Within DFT-PBE, NbMo (Pm-3m) (remark: doubtful) is found to have a mean Fermi velocity ⟨v_F⟩ of 8.193 10⁵ m/s. Within DFT-r2SCAN, WC-type TaC is found to have a V/N of 12 A^3/atom. Experiment gives TaC (Fm-3m) a volume of 11.04 Å³/atom (diffraction). Within PET-OMAD-S+D3(BJ) (machine-learned potential), LiZnN (F-43m) (+1.5% (111) biaxial strain) is found to have a strain energy of 3.420 meV atom⁻¹ and a mean in-plane stress σ_∥ (positive = tensile) of 3.880 GPa. Within CHGNet 0.3.0 (machine-learned potential), rock-salt ZrN (Fm-3m) (remark: without LO-TO splitting) is found to have a top zone-centre optical mode of 248 1/cm. Within DFT-PBEsol, B1 HfC (-1% (110) biaxial strain) is found to have a density of electronic states g(E) within roughly 0.2 eV on either side of the Fermi level of 0.145 states/eV per atom, a direction-averaged ω_p of 3.526 eV, a ρ × λ (directional average) of 27.32 10⁻¹⁶ Ω m², a strain energy of 4.283 meV atom⁻¹ and a mean in-plane stress σ_∥ (positive = tensile) of -5.749 GPa. Within DFT-PBE, W3Mo (Pm-3m) is found to have a formation energy of 0.5 eV atom⁻¹. AlB2-type ZrB2 (+0.5% (10-10) biaxial strain) was studied in DFT-r2SCAN, where its resistivity ρ at 300 K equals 5 uOhm cm. When unstrained ZrB2 (P6/mmm) is measured, the resistivity is 9.2 μΩ cm (298 K). Na2O (Fm-3m) was studied in PBEsol+SOC, where its m_e* equals 0.32 m₀.